At the TASK level, SnBi4S7 [Cm] (-1.5% uniaxial strain along [100]) shows a calculated smallest direct gap of 1.144 eV.
At the LDA level, CrFeIr2 [Pmmm] shows a volume of 12.3 Å³/atom.
According to PBEsol, monoclinic InAl$_{5}$As$_{5}$Sb [Cm] has a mean electron effective mass of 0.10 m_e.
According to PBEsol, monoclinic Cd$_{2}$Zn$_{2}$TeS$_{3}$ [Cm] has a formation energy of -0.62 eV/atom.
According to rVV10, orthorhombic CH$_{4}$N$_{2}$Se [Pmc2$_{1}$] (cell parameters taken from CH$_{4}$N$_{2}$S) (remark: doubtful: a control may not isolate what it is meant to, or may not be quite as described) has a calculated smallest direct gap of 2.647 eV.
At the rVV10 level, monoclinic C$_{8}$H$_{10}$N$_{2}$O$_{3}$ [Cc] (remark: without LO-TO splitting) shows a highest zone-center phonon frequency of 3196 cm-1.
At the PET-OMat-S (machine-learned potential) level, orthorhombic Pt$_{4}$Co$_{2}$PdNi [Amm2] shows a bulk modulus of 201 GPa.
At the r2SCAN level, bct tin [I4/mmm] shows a volume of 27.1 Å³/atom. In the lab, it shows a volume of 29.51 Å³/atom (diffraction).
At the r²SCAN+D3(BJ) level, trigonal PbGe$_{3}$C$_{2}$ [P3m1] ((11-20) in-plane biaxial strain of -2.25%) shows a density of states within about 0.2 eV of the Fermi level of 0.108 states/eV per atom.
According to HSE06+D3, triclinic C$_{18}$H$_{10}$Cl$_{2}$O$_{2}$S$_{2}$ [P-1] (at 1 gigapascals) has a calculated band gap of 1.99 eV. Experimentally, C18H10Cl2O2S2 (P-1) at ambient pressure has an optical gap of 2.08 eV (295 K, optical spectroscopy).
At the PET-OMat-S+D3(BJ) (machine-learned potential) level, tetragonal Cs$_{2}$NaSbClF$_{5}$ [I4mm] shows a volume of 21.3 Å³/atom.
According to PBEsol, rhombohedral MnCr$_{2}$SiSe$_{6}$ [R3] ((0001) in-plane biaxial strain of +2%) has a volume of 19.7 Å³/atom.
According to HSE06, tetragonal CoPtNi$_{2}$Ag$_{4}$ [I4mm] (remark: doubtful; without LO-TO splitting) has a highest zone-center phonon frequency of 193 cm-1.
At the r²SCAN+SOC level, orthorhombic BaIrO$_{2}$ [Cmcm] ((010) in-plane biaxial strain of -1%) shows a volume of 17.1 Å³/atom.
According to PBEsol, tetragonal cesium tetrabromomanganate(II) [I4/mmm] (remark: not the ground state) has an elastic constant C33 of 32.59 GPa, an elastic constant C44 of 3.75 GPa, a largest spin moment on one atom of 4.492 μB, a Poisson's ratio (Hill average) of 0.320, a longitudinal speed of sound in a polycrystal of 2.533 km/s and a transverse speed of sound in a polycrystal of 1.304 km/s.
At the PET-MAD-S 1.6 (machine-learned potential) level, monoclinic ordered GeSe$_{0.25}$Te$_{0.75}$ [Cm] (sheared by +3.6% between the [010] and [001] axes) shows an energy relative to the unstrained cell of 5.148 meV/atom and a shear stress of 1.695 GPa.
According to LDA, hexagonal KTaSe$_{2}$ [P6$_{3}$/mmc] (remark: without LO-TO splitting) has a highest zone-center phonon frequency of 274 cm-1.
According to evGW0@PBEsol, monoclinic La$_{2}$TaNbO$_{8}$ [P2] (sheared by +2.25% between the [100] and [010] axes) has a calculated band gap of 5.82 eV.
According to PBEsol, cubic Sn$_{3}$ZrO [Pm-3m] has a bulk modulus of 95 GPa.
At the PBEsol level, tetragonal Bi$_{2}$Sb$_{4}$O$_{8}$BrCl [I4/mmm] shows a lowest optical phonon at the zone centre (negative if imaginary) of 51.56 cm⁻¹, a mean electronic relative permittivity of 7.352 and a long-wavelength refractive index (mean over directions) of 2.712.
According to r²SCAN+rVV10, matlockite-type PbFBr has a formation energy of -1.99 eV/atom.
At the r2SCAN level, LiLuPdGe [F-43m] shows a hole mass (harmonic mean over directions) of 0.192 m_e, a shear modulus (Hill average) of 42.98 GPa, a Young's modulus (Hill average) of 112.9 GPa, an elastic constant C11 of 131.5 GPa and an elastic constant C12 of 85.75 GPa.
At the Tersoff (force field) level, monoclinic germanium [C2/m] shows a volume of 24.8 Å³/atom. As measured, Ge (Fd-3m) has a volume of 22.64 Å³/atom (298 K, diffraction).
According to PBEsol, Ni$_{3}$In$_{2}$Se$_{2}$ shandite (-1% [1-100] uniaxial strain) has a lattice constant a of 5.315 Å, a lattice constant c of 14.11 Å, a density of 8.073 g/cm³, a mean distance to the nearest neighbour of 2.402 Å, a shortest distance from Ni to its first shell of neighbours of 2.271 Å and a longest distance from Ni to its first shell of neighbours of 2.271 Å. Experimentally, unstrained Ni3In2Se2 (R-3m) has a = 5.414, c = 14.202 Å (293 K, X-ray diffraction).
According to PBEsol, orthorhombic W$_{2}$Au$_{10}$Zn$_{3}$Pd [Amm2] ((001) in-plane biaxial strain of -1%) has a density of states within about 0.4 eV of the Fermi level of 0.491 states/eV per atom, an energy relative to the unstrained cell of 1.714 meV/atom and a mean in-plane stress, positive in tension of -1.663 GPa.
According to HSE06, Ba2Fe2O5 [P4/mmm] (spins up-up-down-down) (remark: doubtful) has a calculated band gap of 0.82 eV.
According to HSE06, La5LuAs6 [C2/m] has a calculated band gap of 0.00 eV.
According to r2SCAN, hexagonal ZrNbC$_{2}$ [P-6m2] (at 5 gigapascals) has a lattice constant a of 3.202 Å, a lattice constant c of 5.330 Å, a density of 7.302 g/cm³, a mean distance to the nearest neighbour of 2.259 Å and a mean distance from the Zr site to its 6 nearest neighbours of 2.321 Å.
According to optPBE-vdW, SrMnIrAs2 [F222] (-0.8% uniaxial strain along [001]) has a net magnetic moment of 0.00 μB/atom.
According to r2SCAN, monoclinic strontium nitride [C2/m] (+3% [100] uniaxial strain) has a lattice constant a of 16.42 Å, a lattice constant b of 4.019 Å, a lattice constant c of 9.984 Å, a density of 4.481 g/cm³, a mean distance to the nearest neighbour of 2.567 Å and a shortest distance from N to its first shell of neighbours of 2.529 Å.
At the PBEsol level, Rh5Fe [P4/mmm] (remark: not the ground state) shows a lattice constant a of 2.665 Å, a lattice constant c of 11.10 Å, a density of 12.02 g/cm³, a mean distance to the nearest neighbour of 2.618 Å, a shortest distance from Fe to its first shell of neighbours of 2.571 Å and a longest distance from Fe to its first shell of neighbours of 2.665 Å.
At the r2SCAN level, orthorhombic BaFe$_{3}$O$_{4}$ [Cmmm] (remark: doubtful: it includes the strain energy of another functional's geometry) shows a formation energy of -1.63 eV/atom.